Simulation summary

When a (010)-oriented surface of cesium rubidium gold selenide CsRbAu$_{2}$Se$_{2}$ (Amm2, No. 38) (10.8 Å film) is calculated with GGA-PBE, the theoretical E$_{g}$^dir is 1.533 eV. We ran HSE on a (11-20)-oriented surface of gallium aluminum arsenide GaAlAs$_{2}$ (P3m1, No. 156) (10.0 Å film) and found that its theoretical E$_{g}$^dir is 2.263 eV. We ran GGA-PBEsol on a (001)-oriented surface of Li$_{2}$PtF$_{6}$ (lithium hexafluoroplatinate(IV)) (P4$_{2}$/mnm, No. 136) (4.6 Å film) and found that its theoretical E$_{g}$^dir is 2.347 eV. When the (010) surface of GaAlN2 (Pmc21) (10.9 Å film) is calculated with PBE0@PBE, the theoretical E$_{g}$^dir is 4.368 eV. We ran HSE06@PBE on a two-dimensional (2D) nanosheet of Ga$_{2}$SeS (R3m, No. 160) (2 layers) and found that its theoretical E$_{g}$^dir is 2.495 eV. We ran WC on a (11-20)-oriented surface of gallium aluminum nitride Ga$_{2}$AlN$_{3}$ (P3m1, No. 156) (9.5 Å film) and found that its theoretical E$_{g}$^dir is 1.825 eV. In experiments on Ga2AlN3 (alloy, P63mc), the band gap is 4.09 eV (film, photoluminescence peak). When a (010)-oriented surface of yttrium aluminum nitride YAl$_{3}$N$_{4}$ (Cm, No. 8) (6.6 Å film) is calculated with HSE06@PBE, the theoretical E$_{g}$^dir is 3.178 eV. We ran HSE06@PBE on the (010) surface of YTlBr4 (Cmmm) (5.2 Å film) and found that its theoretical E$_{g}$^dir is 4.662 eV. When a (0001)-oriented surface of Al$_{2}$O$_{3}$ (aluminum oxide) (P3$_{1}$21, No. 152) (11.0 Å film) is calculated with r²SCAN, the theoretical E$_{g}$^dir is 4.314 eV. In the lab, bulk Al2O3 (corundum (alpha), R-3c) shows an optical gap of 8.8 eV (300 K, optical spectroscopy). We ran GGA-PBEsol on a (10-10)-oriented surface of ZnO (zinc oxide) (5.7 Å film) and found that its theoretical E$_{g}$^dir is 1.276 eV. In experiments on bulk ZnO (wurtzite, P63mc), the band gap is 3.2 eV. We ran GGA-PBEsol on a (10-10)-oriented surface of scandium indium nitride ScInN$_{2}$ (R-3m, No. 166) (3.8 Å film) and found that its theoretical E$_{g}$^dir is 0.432 eV. When a (100)-oriented surface of cadmium mercury sulfide CdHg$_{4}$S$_{5}$ (Imm2, No. 44) (8.3 Å film) is calculated with GGA-PBEsol, the theoretical E$_{g}$^dir is 0.868 eV. When a thin (110)-oriented layer of AlAs (aluminum arsenide) (about 14 Å thick, with P for the outermost As) is calculated with HSE, the theoretical E$_{g}$^dir is 2.082 eV. When a (010)-oriented surface of gallium aluminum phosphide Ga$_{5}$AlP$_{6}$ (Cm, No. 8) (5.8 Å film) is calculated with HSE06@PBE, the theoretical E$_{g}$^dir is 1.124 eV. We ran PBE0@PBE on a (110)-oriented surface of SiO$_{2}$ (silica) (I-4, No. 82) (6.3 Å film) and found that its theoretical E$_{g}$^dir is 6.095 eV. Measurements on bulk SiO2 (P42/mnm) find an optical gap of 8.75 eV (single crystal, 290 K, optical absorption threshold). We ran WC on a (11-20)-oriented surface of In$_{2}$GaAs$_{2}$Sb (P3m1, No. 156) (6.5 Å film) and found that its theoretical E$_{g}$^dir is 0.539 eV. We ran r2SCAN+D3(BJ) on a (10-10)-oriented surface of indium gallium nitride In$_{5}$GaN$_{6}$ (P31m, No. 157) (10.4 Å film) and found that its theoretical E$_{g}$^dir is 0.670 eV. We ran rev-vdW-DF2 on a (110)-oriented surface of GaAs (gallium arsenide) (8.0 Å film) and found that its theoretical E$_{g}$^dir is 1.128 eV. When bulk GaAs (zincblende, F-43m) is measured, the band gap is 1.4 eV. We ran HSE on SnSSe (I41md) and found that its theoretical E$_{g}$^dir is 1.391 eV. When a (11-20)-oriented surface of InGaNAs (R3m, No. 160) (7.4 Å film) is calculated with PBE+D3(BJ), the theoretical E$_{g}$^dir is 0.462 eV. We ran r2SCAN+rVV10 on a sheet of Sb6Se2Te7 (C2/m) (2 layers) and found that its theoretical E$_{g}$^dir is 0.605 eV. We ran PBE+D3(BJ) on a two-dimensional (2D) nanosheet of MoSeTe (Pm, No. 6) (2 layers) and found that its theoretical E$_{g}$^dir is 1.134 eV. We ran HSE on SnGeO$_{4}$ (P-42$_{1}$m, No. 113) and found that its theoretical E$_{g}$^dir is 2.469 eV. We ran GGA-PBEsol on GeP (germanium phosphide) (C2/m, No. 12) and found that its theoretical E$_{g}$^dir is 0.311 eV. Experimentally, GeP (C2/m) has a band gap of 0.9 eV. We ran PBE0@PBE on AlTaO$_{4}$ (aluminum tantalate) (Pbcn, No. 60) and found that its theoretical E$_{g}$^dir is 5.970 eV. When wurtzite CdO (P63mc) is calculated with HSE03, the theoretical E$_{g}$^dir is 0.898 eV. Experimentally, CdO (Fm-3m) has a smallest direct gap of 2.3 eV (approximate). We ran r2SCAN+D3(BJ) on a two-dimensional (2D) nanosheet of Ga$_{2}$TeSe (Cm, No. 8) (2 layers) and found that its theoretical E$_{g}$^dir is 1.607 eV. Experiment gives GaTe0.5Se0.5 (alloy, monoclinic, C2/m) a band gap of 1.8 eV (nanostructure, photoluminescence). We ran GLLB-SC on Bi$_{2}$SeTe$_{2}$ (R3m, No. 160) and found that its theoretical E$_{g}$^dir is 0.926 eV. As measured, Bi2SeTe2 (R-3m) has a band gap of 0.3 eV. When a (110)-oriented surface of GeSiO$_{4}$ (C222$_{1}$, No. 20) (5.1 Å film) is calculated with HSE06@PBE, the theoretical E$_{g}$^dir is 6.176 eV. When a sheet of TlGa3Ge4Te4 (Cm) (2 layers) is calculated with PBE+D3 (remark: doubtful: the gap is so narrow that the bands may be crossed or inverted), the theoretical E$_{g}$^dir is 0.216 eV. When CaHF (calcium hydride fluoride) (F-43m, No. 216) is calculated with HSE, the theoretical E$_{g}$^dir is 6.670 eV. We ran GGA-PBE on a (111)-oriented surface of antifluorite magnesium stannide (Fm-3m, No. 225) (3.9 Å film) and found that its theoretical E$_{g}$^dir is 0.677 eV. Measurements on bulk Mg2Sn (Fm-3m) find a smallest direct gap of 1.2 eV.